{"compound": "InCu3Lu2", "space_group": "P6_3/mmc", "method": "r²SCAN", "formation energy per atom [eV per atom]": -0.28}
{"compound": "LiBOF2", "space_group": "C222_1", "method": "rev-vdW-DF2", "mass density [g/cc]": 2.66}
{"compound": "Fe2CoCs2O6", "space_group": "I-42d", "method": "r2SCAN+U", "net magnetic moment μ [μB per atom]": 0.00}
{"compound": "BiAgSCl2", "space_group": "Cmcm", "method": "vdW-DF3-opt2", "cell volume per atom [Å3/atom]": 23.8, "experiment": "volume = 24.02 Å³/atom (diffraction)"}
{"compound": "MgKP", "space_group": "P4/nmm", "method": "HSE", "cell volume per atom [Å3/atom]": 24.9}
{"compound": "FeSi-type CrSi", "method": "r²SCAN", "formation energy per atom [eV per atom]": -0.17, "experiment": "formation enthalpy = -15 kcal/mol (298 K)"}
{"compound": "TlBa2TaO6", "space_group": "Fm-3m", "method": "r²SCAN", "O2 release energy [eV per molecule]": 3.02, "first-step weight loss due to O2 release [%]": 2.1}
{"compound": "RuMnSr2O6", "space_group": "I4/m", "method": "HSE", "cell volume per atom [Å3/atom]": 11.9}
{"compound": "BaFe2Se4", "space_group": "I4/m", "method": "HSE", "calculated bandgap energy [eV]": 1.88}
{"compound": "PdV4TiSb2", "space_group": "P-4m2", "method": "r²SCAN", "formation energy per atom [eV per atom]": -0.27}
{"compound": "Cr2O5", "space_group": "C2/c", "method": "r2SCAN+U", "net magnetic moment μ [μB per atom]": 0.00}
{"compound": "YAgTe2", "space_group": "P-42_1m", "method": "r2SCAN+rVV10", "mass density [g/cc]": 6.40, "decomposition energy (negative if stable) [meV atom⁻¹]": 2, "cohesion energy [eV per atom]": 4.21, "experiment": "density = 6.45 g/cm³ (tetragonal, AgGdTe2 type, X-ray)"}
{"compound": "FeNiCs2O4", "space_group": "Cm", "method": "r2SCAN+rVV10", "cell volume per atom [Å3/atom]": 17.7}
{"compound": "Mn2YGe2", "space_group": "I4/mmm", "method": "r²SCAN", "formation energy per atom [eV per atom]": -0.58}
{"compound": "FeNbSb", "space_group": "F-43m", "method": "DD-r2SCANH with spin-orbit coupling", "calculated bandgap energy [eV]": 0.97, "experiment": "band gap = 0.51 eV (at an unstated temperature, from high-temperature transport measurements)"}
{"compound": "Ni20Hf3Si6", "space_group": "Fm-3m", "method": "r²SCAN", "net magnetic moment μ [μB per atom]": 0.00}
{"compound": "BeAlF5", "space_group": "P4/n", "method": "r²SCAN", "formation energy per atom [eV per atom]": -3.69}
{"compound": "LiHoC2N4", "space_group": "C2/m", "method": "r2SCAN+rVV10", "formation energy per atom [eV per atom]": -0.91}
{"compound": "HfY2O5", "space_group": "Cmcm", "method": "HSE", "cell volume per atom [Å3/atom]": 15.4}
{"compound": "W2CeBaN6", "space_group": "Amm2", "method": "HSE", "calculated smallest direct gap [eV]": 1.13}
{"compound": "GdCo3Ni2", "space_group": "P6/mmm", "system": "transition: Curie", "method": "the spins' linear response (PBE+U, then classical Monte Carlo)", "Curie temperature from linear response [K]": 841}
{"compound": "Ir3K2Te6", "space_group": "R-3", "method": "r2SCAN+rVV10", "formation energy per atom [eV per atom]": -0.52}
{"compound": "MoLiRbO4", "space_group": "R3c", "method": "r²SCAN", "net magnetic moment μ [μB per atom]": 0.00}
{"compound": "Ba2RaBr6", "space_group": "I4/mmm", "method": "r2SCAN+rVV10", "calculated bandgap energy [eV]": 5.00}